Calculations on a V_Se⁰ center in rhombohedral ordered Mg₀.₅Cd₀.₅S₀.₇₅Se₀.₂₅ (R3m) (pure-element reservoirs, 32-atom supercell) with SevenNet-l3i5 (machine-learned potential) yield a defect formation enthalpy ΔHf of 2.6 eV. Calculations on orthorhombic ZrPtGe (Pnma) with DFT (PBEsol) yield a cell volume per atom of 17 Å³/atom. In the lab, ZrPtGe (Pnma) shows a volume of 16.91 Å³/atom (295 K, diffraction). Calculations on pyrochlore In₂Ir₂O₇ with DFT-LDA (remark: doubtful: it includes the strain energy of another functional's geometry) yield an E_form of -1.5 eV per atom. With DFT (r2SCAN), we obtain for a neutral Al-on-Sc antisite in ScAu4Zn2Al (R-3m) (32-atom cell, from the pure elements) a defect formation enthalpy ΔHf of 1.9 eV. Calculations on Cd substituting for Al (site 2 of 3) in ScGa3Al3N7 (Cm) (1 in 9) with DFT (r2SCAN) yield a net μ_spin per cell of 1 Bohr magnetons and a largest on-site spin moment of 0.436 Bohr magnetons. With PET-OMAD-S+D3(BJ) (machine-learned potential), we obtain for a Sn_Zn center in stannite Cu₂ZnGeS₄ (1 out of 4) a substitution energy E_sub of 1.7 eV. With HISS, we obtain for cubic Ti₃AuC (Pm3̄m) a density of states within about 0.4 eV of the Fermi energy of 0.271 states/eV per atom. Calculations on the (112̄0) face of rhombohedral InGa₂BAs₄ (R3m) (film thickness 3.9 Å) with HSE03 yield an ionization energy of 5.6 eV.